Computed values

At the HISS level, the (1 0 0) MgLa₂Y surface (C2/m) (7.8-Å-thick slab) (remark: doubtful: it includes the strain energy of another functional's geometry) shows a surface energy of 0.82 J/m2.
According to r2SCAN, Ru substituting for Co (RuCo) in Mn₆FeCo (P4/mmm) (site fraction 1/4) (remark: doubtful) has a density of states within about 0.4 eV of the Fermi level of 1.168 states/eV per atom, a spin polarisation near the Fermi level of 5.59 %, a net spin moment of the cell of 85.1 μB and a largest spin moment on one atom of 2.891 μB.
At the r2SCAN level, the (1 0 0) Fr₄OCl₂ surface (I4/mmm) (8.7-Å-thick slab) shows a surface energy of 0.12 J/m2.
According to rigid-ion Morse (force field), MgZnGeO4 (Cm) has a volume of 12.0 Å³/atom.
According to HSE06, KTlInF7 (Amm2) has a volume of 16.0 Å³/atom.
At the LDA level, a neutral Mg-on-Cu antisite in MgScCu2Ga2 (P-3m1) (36-atom cell, from the pure elements) (remark: doubtful: it includes the strain energy of another functional's geometry) shows a formation energy of 0.42 eV.
At the BEEF-vdW level, Se substituting for As (SeAs) (site 2 of 2) in Ba₂GeAs₂ (P2₁/c) (site fraction 1/16) shows a net spin moment of the cell of 1.001 μB and a largest spin moment on one atom of 0.100 μB.
According to r2SCAN+D3(BJ)-ATM, Ba₂LaRuO₆ (P1̄) (remark: not the ground state) has a largest spin moment on one atom of 1.819 μB. In the lab, it shows an ordered moment of 1.96 μB (powder, for Ru, neutron diffraction).
According to optPBE-vdW, Hg₄SeSTe₂ (C2) has an energy of mixing from Hg2SeTe and Hg2STe in the I-42d structure of 0.642 meV/atom.
At the r2SCAN level, the (100) surface of Mg2CdZn2S5 (I-4m2) (5.9 Å film) shows a mean distance to the nearest neighbour of 2.359 Å, a distance between the film's outermost nuclei of 4.357 Å and a shortest distance between two atoms of 2.277 Å.
According to PBEsol, a neutral Al-on-I antisite defect (AlI) (next to 5 La) in La₃Al₂I₂ (P1̄) (relative to the pure elements, supercell of 28 atoms) has a formation energy of 3.63 eV.
According to HISS, the (10-10) surface of Mg2Cu3P (P63/mmc) (8.6 Å film) has a density of states within about 0.2 eV of the Fermi level of 0.091 states/eV per atom.